According to HSE06+SOC, Y6PdBr10 (P-1, triclinic) has a σ/τ (undoped, best-conducting axis, 600 K) of 0.0077 ×10¹⁸ per Ω m s, a σ/τ (undoped, best-conducting axis, 900 K) of 0.15 ×10¹⁸ per Ω m s, an undoped electrical conductivity over relaxation time along the second principal axis at 600 K of 0.0066 ×10¹⁸ per Ω m s, an undoped electrical conductivity over relaxation time along the second principal axis at 900 K of 0.13 ×10¹⁸ per Ω m s, a σ/τ (no doping, third principal direction, T = 600 K) of 0.0040 ×10¹⁸ per Ω m s and a σ/τ (no doping, third principal direction, T = 900 K) of 0.073 ×10¹⁸ per Ω m s.

At the r²SCAN level, GaAl4P5 (Imm2) (at 300 K) shows a cubic anharmonic force as a percentage of the harmonic force at classical thermal displacements of 16, a four-phonon share of heat-carrying phonon scattering in per cent of 6 and a percentage contribution of tunneling to thermal conductivity of 1.

At the r²SCAN level, wülfingite (Zn(OH)2) shows a vibrational free energy at 50 K of 165 meV/atom, a vibrational free energy at 100 K of 163 meV/atom, a vibrational free energy at 200 K of 156 meV/atom, a vibrational free energy at 298 K of 143 meV/atom, a vibrational free energy at 600 K of 78 meV/atom and a vibrational free energy at 1000 K of -53 meV/atom.

According to r²SCAN, HfCuGe2 (P4/nmm, tetragonal) has a λ_e-ph of 0.44, a relative contribution of the three lowest phonon branches to λ of 15 %, a SC transition temperature (Tc) of 0.62 K, an anisotropic superconducting transition temperature of 0.70 K, a T_c^McMillan of 0.70 K and a Tc (Allen-Dynes) of 0.71 K. As measured, it has a superconducting temperature of 0.6 K.